Experiment gives CdTe (wurtzite, P63mc) a band gap of 1.53 eV (nanostructure, micro-photoluminescence). We ran PBEsol+D3 on the (11-20) facet of hexagonal cadmium(II) telluride (P63mc, no. 186) (4.6-Å-thick slab) and found that its calculated bandgap energy is 2.56 eV.

When the (100) surface of HgCd2SeTe2 (I-4m2) (6.9 Å film) is calculated with revPBE+D3, the electron affinity is 4.04 eV.

We ran PBEsol on tetratantalum hafnium pentacarbide (HfTa4C5) (C2/m, no. 12) and found that its heat of formation is -0.77 eV per atom.

We ran PET-OMat-S (machine-learned potential) on the (010) facet of MnCoP (Pnma, no. 62) (6.8-Å-thick slab) and found that its surface energy per unit area is 2.09 J m-2.

When the (100) facet of TiSnO4 (I-4m2, no. 119) (7.6-Å-thick slab) is calculated with HSE03, the calculated minimum direct energy gap is 4.524 eV.

We ran PBE on the (11-20) facet of GeSiCSn (R3m, no. 160) (7.5-Å-thick slab) and found that its electron affinity is 4.26 eV.

When the Te_Br defect in antiperovskite trisodium oxybromide (sublattice concentration 1/8) is calculated with HSE06, the calculated max. energy gap near E_F is 2.599 eV, the calculated E_LUMO − E_HOMO is 0.369 eV, the total magnetization of the cell is 1 μ_B and the highest spin magnetic moment among all atomic sites is 0.250 μ_B.

When Ca2P (R-3m, no. 166) is calculated with PBEsol, the heat of formation is -0.86 eV per atom.

When the (100) surface of TiMo (Cmmm) (6.3 Å film) is calculated with optB86b-vdW (remark: doubtful: it includes the strain energy of another functional's geometry), the surface energy per unit area is 2.85 J m-2.

We ran PBEsol on Pb3GeSn2 (P3m1, no. 156) and found that its heat of formation is 0.22 eV per atom.

We ran HSE06@PBE on the (100) facet of ordered Ge0.5Si0.5O2 (P-421m, no. 113) (8.6-Å-thick slab) and found that its electron affinity is 4.94 eV.

When ordered Mg0.5Cd0.5Te (P3m1, no. 156) is calculated with PBE+D4 (remark: doubtful: it includes the strain energy of another functional's geometry), the heat of formation is -0.60 eV per atom.